Calculated properties

PBE gives CdHgTe2 [No. 160] a formation energy of -0.31 eV/atom.
PBEsol predicts that NaLaZr2O6 [Imm2] (+3.6% biaxial strain in the (001) plane, other dimensions held) (remark: without LO-TO splitting) has a highest zone-center phonon frequency of 719 cm-1.
PET-MAD-S 1.6 (machine-learned potential) predicts that TaNbP2 [No. 187] has a shear modulus (Hill average) of 114.2 GPa, a Young's modulus (Hill average) of 279.8 GPa, an elastic constant C11 of 261.3 GPa, an elastic constant C12 of 93.04 GPa, an elastic constant C13 of 121.9 GPa and an elastic constant C33 of 362.4 GPa.
Experimentally, CsCaBr3 (Pm-3m) has a = 5.69 Å. Experimentally, CsCaBr3 (Pm-3m) has a density of 3.72 g/cm³ (Eu2+-doped). PBE gives cubic caesium calcium bromide a density of 3.567 g/cm³, a mean distance to the nearest neighbour of 3.124 Å, a lattice constant a of 5.770 Å and a mean distance from the Ca site to its 6 nearest neighbours of 2.885 Å.